r2SCAN predicts that tetragonal Ba2HfTiO6 in P4mm (remark: without LO-TO splitting) has a top zone-centre optical mode of 761 1/cm.
r2SCAN predicts that rhombohedral Ba3CaRuO6 in R-3c has an E_form of -2.59 eV atom⁻¹.
r2SCAN predicts that tetragonal CdZnGe2P4 in I-4 has a root-mean-square displacement of Cd along one axis at 298 K of 0.104 angstrom, a root-mean-square displacement of Zn along one axis at 298 K of 0.101 angstrom, a root-mean-square displacement of Ge along one axis at 298 K of 0.082 angstrom and a root-mean-square displacement of P along one axis at 298 K of 0.085 angstrom.
r²SCAN+U gives tetragonal NiAs2O4 in P4_2/mbc a Ni-projected mean phonon frequency of 231 1/cm, an As-projected mean phonon frequency of 229 1/cm and an O-projected mean phonon frequency of 440 1/cm.
r²SCAN+rVV10 predicts that monoclinic ordered MnSe1.5S0.5 in Pm (at 300 K) (remark: metallic, and in good metals electrons carry most of the heat; the lattice part leaves out scattering by electrons, so may be too high) has an a-axis lattice thermal conductivity of 20 W/m-K, a b-axis lattice thermal conductivity of 24 W/m-K and a phonon thermal conductivity parallel to c of 1.8 W/m-K.
PBEsol on HSE06 bands + spin-orbit coupling predicts that electron transport in chalcopyrite CuBSe2 in I-42d has an all-valley density-of-states mass m_DOS at 300 K of 0.42 m0, a 300 K effective density of states of the band of 0.67 ×10¹⁹ per cm³, a calculated Seebeck coefficient S at 300 K and 1 × 10¹⁸ cm⁻³ of -340 uV/K, a PF_max (model, 300 K) of 25 μW/(cm K²), an electronic contribution to the dielectric constant of 8.40 and a low-frequency dielectric constant ε(0) of 9.3.
r2SCAN gives rhombohedral MoO3 in R3c a mean atomic volume of 13.5 Å3/atom. Experiment gives MoO3 (Pnma) a volume of 12.69 Å³/atom (diffraction).
r2SCAN gives rhombohedral B6P in R-3m (remark: without LO-TO splitting) a top zone-centre optical mode of 1061 1/cm.